Computed values

Compound & Symmetry & Case & Method & Remark & Result & experimental value \\
\hline
HfO2 & P42/nmc & - & DFT (PBE) & - & theoretical direct band gap 4.832 eV & HfO2 (monoclinic, P21/c): smallest direct gap 5.61 eV (powder, 300 K, diffuse reflectance) \\
Sc3AlN4 & R-3m & neutral Al vacancy, 32-atom cell & r2SCAN+D3(BJ)-ATM & doubtful: the moment doesn't fit the electron count, so bands are partly filled on this k-mesh & total magnetic moment per cell 2.375 μ_B; maximum atom-resolved spin moment 0.306 μ_B & - \\
Mg₃CdH₆F₂ & Amm2 & - & SevenNet-0 (machine-learned potential) & - & V/N 11.4 Å3/atom & - \\
HfMoN2 & P-6m2 & (11-20) surface, 4.4 Å film & DFT (PBE) & - & density of electronic states g(E) within roughly 0.2 eV on either side of the Fermi level 0.659 states/eV per atom & - \\
AlB2-type DyGa₂ & - & - & DFT (PBE) & - & V/N 21.8 Å3/atom & volume 20.70 Å³/atom (diffraction) \\
anatase-type ZrO₂ & - & (110) surface plane, thickness t = 5.7 Å & HSE06@PBE & - & theoretical direct band gap 5.798 eV & bulk ZrO2 (monoclinic, P21/c): smallest direct gap 5.3 eV (electron energy loss spectroscopy) \\
Co₂Ni₂Cu & R3̄m & (101̄1) surface plane, thickness t = 8.5 Å & DFT (PBEsol) & - & magnetic moment per atom 0.94 μB per atom & - \\
Ru₂B₃ & P6₃/mmc & Bᵢ⁰ defect, 40-atom supercell, Ru-rich conditions & DFT (PBE) & - & formation energy 2.34 eV & - \\